First-principles data

formula, symmetry, system, functional, remark, result, experiment
Y4Mg5Ca, P4/mmm, -, DFT (LDA), -, computed band gap 0.00 eV, -
CuAu-ordered InCuS2, P-4m2, "Zn substituting for In (Zn(In)), dopant: Zn, 10%", hybrid DFT (HSE06), -, computed widest gap near the Fermi level 1.293 eV; computed gap between filled and empty levels 0.000 eV, undoped InCuS2 (I-42d): band gap = 1.5 eV (optical absorption and thermoreflectance)
NiYO3 (100), Pnma, film thickness 8.2 Å, DFT (PBEsol), -, largest spin moment on one atom 0.490 μB, -
Ge8S3Se4Te, Pm, -, r2SCAN+rVV10, -, lattice constant a 9.040 Å; lattice constant b 3.771 Å; lattice constant c 10.99 Å, -
CuIrRu (101), P4/nmm, film thickness 10.4 Å, HISS, -, density of states within about 0.2 eV of the Fermi level 0.622 states/eV per atom, -
SrY4Pt4, C2/m, -, PET-OMAD-S (machine-learned potential), -, volume 24.8 Å³ per atom, -
SnAuCu (110), F-43m, film thickness 4.3 Å, TM, doubtful: it includes the strain energy of another functional's geometry, surface energy 1.09 J/m², -
Ge4Se7O, P1, -, MACE-MPA-0 (machine-learned potential), -, shear modulus (Hill average) 11.31 GPa; Young's modulus (Hill average) 27.54 GPa; highest zone-centre vibration of the computed cell 646.4 cm⁻¹; energy of mixing from GeO2 and GeSe2 in the P41212 structure 39.16 meV/atom; Poisson's ratio (Hill average) 0.217; longitudinal speed of sound in a polycrystal 2.681 km/s, -
zinc-blende AlN, -, "Co substituting for Al (Co(Al)), dopant: Co, 12.5%", DD-RSH-CAM, -, computed gap between filled and empty levels 0.000 eV; net spin moment of the cell 2.001 μB; largest spin moment on one atom 2.525 μB, -
SnPb3Se2Te2, P1, "Bi substituting for Te (Bi(Te)) (next to 4 Pb and 2 Sn), 1 in every 8 substituted", DFT (PBEsol), -, lattice constant a 4.403 Å; lattice constant b 7.609 Å; lattice constant c 7.655 Å; mean distance from the doped site to its 6 nearest neighbours 3.145 Å; change in volume per atom -0.426 %, -
Ag3CdCa4, Im-3m, -, DFT (r2SCAN), -, density of states within about 0.4 eV of the Fermi level 0.676 states/eV per atom; energy of mixing from CaAg and CaCd in the Pm-3m structure 15.27 meV/atom, -
InIr2Sc, P4/mmm, "Ag substituting for Ir (Ag(Ir)), 1 in every 16 substituted", DFT (PBEsol), -, substitution energy 0.93 eV, -